First-principles data

Task: estimate the r²SCAN result for Sb2S3 (P21/m).
Answer: volume 26.3 Å³/atom
Experiment gives Sb2S3 (Pnma) a volume of 24.33 Å³/atom (225 K, diffraction).

Task: estimate the r2SCAN+D4 result for selenium monochloride (P2/c).
Answer: volume 29.8 Å³/atom
Measurements on Se2Cl2 (P21/c) find a volume of 29.72 Å³/atom (diffraction).

Task: estimate the r2SCAN+rVV10 result for GeAsP (Cmc2_1).
Answer: volume 23.9 Å³/atom

Q: What does r²SCAN give for MgNiCu4 (Cmmm)?
A: The volume is 12.1 Å³/atom.

Task: estimate the r²SCAN result for the Mg-Au-In compound MgAuIn4 (P4/nbm).
Answer: volume 23.1 Å³/atom

Task: estimate the r2SCAN+rVV10 result for Sr2Y5As5 (R-3m).
Answer: volume 28.8 Å³/atom

Task: estimate the r2SCAN+rVV10 result for Zn2PoO3Br2 (Pccn).
Answer: volume 19.7 Å³/atom

Task: estimate the r²SCAN result for cubic perovskite potassium bismuthate (Pm-3m).
Answer: volume 14.8 Å³/atom

Q: What does r2SCAN+rVV10 give for silver(I) iodide (P6_3/mmc)?
A: The volume is 28.1 Å³/atom.
As measured, AgI (P6mm) has a volume of 34.45 Å³/atom (diffraction).

Q: What does r2SCAN+rVV10 give for Y4C2SeI2 (P-3m1)?
A: The volume is 23.8 Å³/atom.

Q: What does r2SCAN+rVV10 give for Na2ZnSiSe4 (I-4)?
A: The volume is 25.0 Å³/atom.

Q: What does GGA-PBEsol give for the Na-Sn-Bi compound Na2SnBi (P4/mmm)?
A: The volume is 26.7 Å³/atom.